First-principles data

crystal	space group	case	theory	remark	result	observed
Sn3S5Se	R3, rhombohedral	-	r2SCAN+rVV10	-	me* 0.41 mₑ	-
InZnY2	P4/mmm, tetragonal	-	PBEsol+SOC	-	DOS within ~0.2 eV of EF 0.742 states/eV per atom; ⟨vF⟩ 3.121 10⁵ m/s	-
Ge3SnO6	R-3	-	HSE	-	calculated smallest direct gap 2.838 eV	-
Ca2Rh3Li	R-3m	-	r2SCAN+D3(BJ)	-	E_form -0.38 eV per atom	-
VSe	P63/mmc	+2% uniaxial strain along [0001]	HSE	not the ground state	cell volume per atom 19.6 Å^3/atom	unstrained VSe (P63/mmc): volume 16.59 Å³/atom (diffraction)
V2ZrS3Se3	P3m1, trigonal	-	rMS-RPBEl	-	magnetic moment 0.23 μB per atom	-
Ta2La5O12	C2/m, monoclinic	-	HSE	doubtful: a missing or small moment may come from starting with too little spin, or none	DOS within ~0.4 eV of EF 0.069 states/eV per atom	-
ZnHgMgSSe2	Cc, monoclinic	-	GGA-PBEsol	-	me* 0.11 mₑ	-
Nb5Ti	Cmmm, orthorhombic	at 7.5 GPa	GGA-PBEsol	-	lowest optical phonon frequency at Γ (imaginary shown as negative) 114.8 cm⁻¹	-
MgHfZnGa	Pmmm	on the lattice of MgTiZnGa	HSE	-	calculated VBM–CBM gap 0.00 eV	-
ZrSn2C3	Imm2	-	PET-OMat-S (machine-learned potential)	-	bulk modulus K 126 GPa	-
Sn3Si6C	Imm2, orthorhombic	-	PET-OMat-S (machine-learned potential)	-	cell volume per atom 22.2 Å^3/atom	-